Computed values

Within HSE06, K2AgSb [Cmcm] is found to have a computed widest band gap in the vicinity of the Fermi level of 1.680 eV and a computed HOMO-LUMO gap of 1.680 eV. a MgSn₂(110) slab [C2/m] (12.3 Å film) was studied in PBEsol, where its ⟨dNN⟩ equals 2.984 Å, its slab thickness between the outermost nuclei equals 11.03 Å and its separation of the closest pair of atoms equals 2.880 Å. A neutral In vacancy (V_In) in In₂S₃ [Cm] (35-atom cell) was studied in DD-PBE0 (remark: doubtful), where its computed widest band gap in the vicinity of the Fermi level equals 1.353 eV. Experimentally, undoped In2S3 (β, I41/amd) has a band gap of 2.0 eV. P at the O position (P_O) (next to 1 Al) in Ca₃Al₂O₆ [I4/mmm] (1 in 30) was studied in PBEsol, where its energy of substitution equals 7.21 eV. Within PBEsol+D3(BJ), a Na₂AgCl₃(001) slab [Immm] (11.7 Å film) is found to have a computed minimum direct band gap of 2.762 eV. Within WC, an Au₃Ag₂In(100) slab [Pmmn] (9.6 Å film) is found to have a computed Eg of 0.00 eV. an ordered AlP₀.₅As₀.₅(100) slab [Pmn2₁] (9.8 Å film) was studied in LDA, where its electron affinity χ equals 4.10 eV. The (100) surface of Pt6Ni5Al [C2/m] (6.5 Å film) was studied in HSE12 (remark: doubtful: it includes the strain energy of another functional's geometry), where its surface formation energy equals 1.46 J/m². Within LDA, a hcp Co(0001) slab (17.9 Å film) is found to have a workfunction of 5.41 eV. When the (0001) surface of Co (P63/mmc) is measured, the work function is 5.1 eV (hcp, (0001) face, 300 K, photoemission). Nb substituting for In (site 1 of 2) in monoclinic InVO4 [C2/m] (25% Nb) was studied in HSE06, where its computed widest band gap in the vicinity of the Fermi level equals 2.238 eV, its computed HOMO-LUMO gap equals 2.238 eV, its net spin magnetic moment per cell equals 2 Bohr magnetons and its largest local spin magnetic moment μ_spin equals 0.730 Bohr magnetons. Zn2Ge2TeSe [Pm] was studied in vdW-DF3-opt2, where its V/N equals 21.3 Å³/atom. Within HSE03, an YNiGe₂(100) slab [Cmcm] (4.0 Å film) (remark: doubtful: it includes the strain energy of another functional's geometry) is found to have a surface formation energy of 1.29 J/m².